First-principles data

1. CHfNTi (space group P4/mmm): DFT (LDA) lowest optical phonon at the zone centre (negative if imaginary) 231.8 cm⁻¹
2. BeMoO₄ (beryllium molybdate) (space group F4̄3m): DFT (r2SCAN) mean electron mass 3.82 m_e
3. rock-salt ZrC (space group Fm-3m), +0.75% biaxial strain in the (001) plane: DFT (r2SCAN) energy relative to the unstrained cell 2.379 meV/atom, mean in-plane stress, positive in tension 3.812 GPa
4. Al₂C₂Ta₃Ti (space group P3m1): DFT (PBEsol) density of states within about 0.2 eV of the Fermi level 0.340 states/eV per atom, shear modulus (Hill average) 129.5 GPa, Young's modulus (Hill average) 317.1 GPa, elastic constant C11 355.9 GPa, elastic constant C12 115.0 GPa, elastic constant C13 114.2 GPa
5. TaNbMo (space group P3m1): optB88-vdW energy of formation -0.09 eV/atom
6. alpha-germanium telluride, (112̄0)-plane biaxial strain: +3%: DFT (LDA) volume 27.6 Å³/atom; vs experimental value: unstrained GeTe (Fm-3m): volume 26.81 Å³/atom (diffraction)
7. RbYS2 (space group R-3m): PET-OMAD-S (machine-learned potential) elastic constant C44 26.82 GPa, Poisson's ratio (Hill average) 0.245, longitudinal speed of sound in a polycrystal 4.638 km/s, transverse speed of sound in a polycrystal 2.694 km/s, elastic Debye temperature 298.9 K
8. ScSe (scandium monoselenide) (space group Fm3̄m), keeping the ScS lattice: AM05 bulk modulus 159 GPa
9. ordered In₀.₅Ga₀.₅N (space group P4̄m2), (110)-plane biaxial strain: +2%: GFN1-xTB (tight binding) volume 15.1 Å³/atom
10. cesium tin(IV) iodide double perovskite: DFT (PBEsol) shear modulus (Hill average) 5.36 GPa, Young's modulus (Hill average) 13.90 GPa, elastic constant C11 15.49 GPa, elastic constant C12 9.31 GPa, elastic constant C44 7.75 GPa, Poisson's ratio (Hill average) 0.296
11. IrS₂ (iridium disulfide) (space group P4₂/mnm): DFT (r2SCAN) energy of formation -0.30 eV/atom; vs experimental value: IrS2 (Pnma): formation enthalpy -144.8 kJ/mol (298 K)
12. ScYAl2N4 (space group P4mm): PW91 computed smallest direct gap 0.235 eV